DFT-HSE06 gives Mg3B2N4 (I213) a computed Eg of 4.71 eV.

TASK predicts that La2Ti2O7 pyrochlore has a computed Eg of 3.61 eV. Measurements on La2Ti2O7 (monoclinic perovskite, P21) find a band gap of 3.8 eV.

DFT-HSE06 predicts that ordered LiGa0.8Al2.2O2N2 (Pmc21) has a computed Eg of 4.84 eV.

DFT-HSE06 gives Zr5O6S4 (I4/mmm) a computed Eg of 1.89 eV.

DFT-HSE06 gives Cd2TaNbO7 (Imma) a computed Eg of 3.58 eV.

DFT-HSE06 predicts that K4CaF6 (R-3c) has a computed Eg of 8.40 eV.

DFT-r2SCAN gives RuIrSn6 (C2221) a computed Eg of 0.00 eV.

r2SCAN+rVV10 gives RaHgSe (P4/nmm) a computed Eg of 0.86 eV.

GW (G₀W₀@r2SCAN) predicts that Hf2As4O13 (P21) (start: r²SCAN) has a computed Eg of 5.66 eV.

DFT-HSE06 gives RbIO3 (R3m) a computed Eg of 3.97 eV. In the lab, it shows an optical gap of 4.0 eV (at an unstated temperature).

DFT-HSE06 predicts that Na8Si7O18 (R-3m) has a computed Eg of 6.50 eV.

DFT-r2SCAN gives Re4MnIr5 (Pmma) a computed Eg of 0.00 eV.

DD-RSH-CAM predicts that rock-salt MgS (Fm-3m) has a computed Eg of 4.48 eV.

DFT-r2SCAN predicts that ScNb3C3 (I4132) has a computed Eg of 0.00 eV.

DFT-r2SCAN predicts that Mo2Zn3Ge (P4132) has a computed Eg of 0.00 eV.

DFT-r2SCAN gives Gd2LuYSi2O10 (P-1) a computed Eg of 4.75 eV.

DFT-r2SCAN gives Cs2NiPt3Ge4 (I212121) a computed Eg of 0.00 eV.

DFT-r2SCAN gives orthorhombic Mn2B (Fddd) a computed Eg of 0.00 eV. When Mn2B (phase not stated) is measured, the band gap is 0 eV (a metal, no gap).

DFT-HSE06 gives Dy2Ge2O7 (Fd-3m) (remark: 4f levels left out) a computed Eg of 5.16 eV.

DFT-HSE06 predicts that BaBi2O6 (Pnma) has a computed Eg of 1.62 eV. Measurements on BaBi2O6 (P-31m) find a band gap of 2.6 eV (powder, 295 K, diffuse reflectance).

DFT-HSE06 gives RbTlIn6Ga4O16 (P2/m) a computed Eg of 2.49 eV.

DFT-r2SCAN gives FeCoPd10 (P3m1) a computed Eg of 0.00 eV.

DFT-HSE06 gives KCa2Ta3O10 (P21/m) a computed Eg of 4.35 eV.

DFT-r2SCAN gives ordered FeAs0.25P0.75 (Pm) a computed Eg of 0.00 eV.